Computed values

crystal	symmetry	system	method	remark	result	expt.
Ag4TeS7	P1	(001) in-plane biaxial strain of +2.4%	HSE06	-	calculated smallest direct gap 2.381 eV	-
MgB2C2	I4/mcm	-	HSE06	-	calculated smallest direct gap 2.043 eV	-
NaAlSe2	R3m	-	r2SCAN0	-	calculated smallest direct gap 4.041 eV	-
AgAlSe2	P-4m2	-	RS-DDH	-	calculated smallest direct gap 1.785 eV	AgAlSe2 (I-42d): band gap = 2.55 eV
Cs2PdH2	I4/mmm	-	r²SCAN	-	calculated smallest direct gap 1.594 eV	-
Ga7P3AsSb3	R3m	-	HSE12+SOC	doubtful: the gap is so narrow that the bands may be crossed or inverted	calculated smallest direct gap 0.118 eV	-
CsNa2BiBr6	R3	(0001) in-plane biaxial strain of +1.2%	r2SCANh	-	calculated smallest direct gap 4.582 eV	-
gamma-GaSe	-	+4.5% [11-20]/[1-100] shear strain	SCAN+rVV10	-	calculated smallest direct gap 1.190 eV	unstrained GaSe (R3m): band gap = 2.0 eV
CaMg5As4	P-3m1	-	HSE12	-	calculated smallest direct gap 2.234 eV; hole mass (harmonic mean over directions) 0.251 m_e; shear modulus (Hill average) 31.01 GPa; Young's modulus (Hill average) 78.68 GPa; elastic constant C11 107.3 GPa; elastic constant C12 45.65 GPa	-
Mg2Pb3S5	R-3m	under uniaxial strain of -1% in the [1-100] direction	PBEsol0	-	calculated smallest direct gap 1.816 eV; energy relative to the unstrained cell 0.521 meV/atom; uniaxial stress, positive in tension -0.750 GPa	-
Sr2PtSe	P4/mmm	-	HSE06	-	calculated smallest direct gap 1.773 eV	-
PbGaAlS4	P4/nbm	-	B3LYP	-	calculated smallest direct gap 3.279 eV	-
SnS2	Fd-3m	-	DD-RSH-CAM	-	calculated smallest direct gap 2.665 eV	SnS2 (CdI2 type (C6), P-3m1): smallest direct gap = 2.88 eV (direct transition, optical absorption)
NaK2Br3	I4/mmm	-	LDA	-	calculated smallest direct gap 4.268 eV	-
CdAlBiTe	R3m	-	M08-HX	-	calculated smallest direct gap 2.553 eV	-
InGaBP3	Cm	-	HSE06	-	calculated smallest direct gap 1.454 eV; hole mass (harmonic mean over directions) 0.249 m_e	-
LiY2AuO2Te2	P-4m2	lattice fixed to that of LiLa2AuO2Te2	revTPSS	-	calculated smallest direct gap 1.041 eV	-
BeCd3S4	P-43m	-	AM05	-	calculated smallest direct gap 1.735 eV	-
Ga4Al4TeSe7	P3m1	under uniaxial strain of +1% in the [11-20] direction	HSE06+D3(BJ)	-	calculated smallest direct gap 1.825 eV; energy relative to the unstrained cell 0.698 meV/atom; uniaxial stress, positive in tension 0.910 GPa	-
2H delafossite CuAlO2	-	(11-20) in-plane biaxial strain of -2%	PBEsol	-	calculated smallest direct gap 2.468 eV	-
Sr4ZnS5	I4/mmm	-	HSE06	-	calculated smallest direct gap 2.667 eV; hole mass (harmonic mean over directions) 0.823 m_e; shear modulus (Hill average) 32.87 GPa; Young's modulus (Hill average) 81.52 GPa; elastic constant C11 90.97 GPa; elastic constant C12 36.46 GPa	-
Zr3GeO8	Pmmm	-	PBEsol+U	-	calculated smallest direct gap 1.395 eV	-
CsNaHgSe2	I-4m2	on the lattice of CsNaHgTe2	HSE06	-	calculated smallest direct gap 1.241 eV	-
AgAl3As2Te2	P-4m2	(100) in-plane biaxial strain of +1.6%	r2SCAN+D3(BJ)	-	calculated smallest direct gap 1.166 eV	-
Zn5S2Se3	Imm2	+2.4% uniaxial strain along [010]	HSE06	-	calculated smallest direct gap 2.602 eV	ZnS0.4Se0.6 (alloy, F-43m): band gap = 2.83 eV (film, optical transmittance)
Rb3CrO3F3	R3	-	TASK	-	calculated smallest direct gap 3.107 eV	-
PbP2Te4	R-3m	on the lattice of PbAs2Te4	HSE06	-	calculated smallest direct gap 0.826 eV	-
Ca6HfS8	Fm-3m	-	HISS+SOC	-	calculated smallest direct gap 3.695 eV	-
Ca3Tl3SeS2Cl3	Cm	under uniaxial strain of -2% in the [100] direction	AK13	-	calculated smallest direct gap 4.034 eV	-
Rb2H2Te	C2/c	(100) in-plane biaxial strain of -0.8%	HSE06	-	calculated smallest direct gap 3.736 eV	-
CsYTe2	P63/mmc	-	DD-r2SCANH	-	calculated smallest direct gap 3.208 eV	-
Sr2AsI	R-3m	[1-100] axis strained by +3%, remaining dimensions unchanged	DD-PBE0+SOC	-	calculated smallest direct gap 2.656 eV	-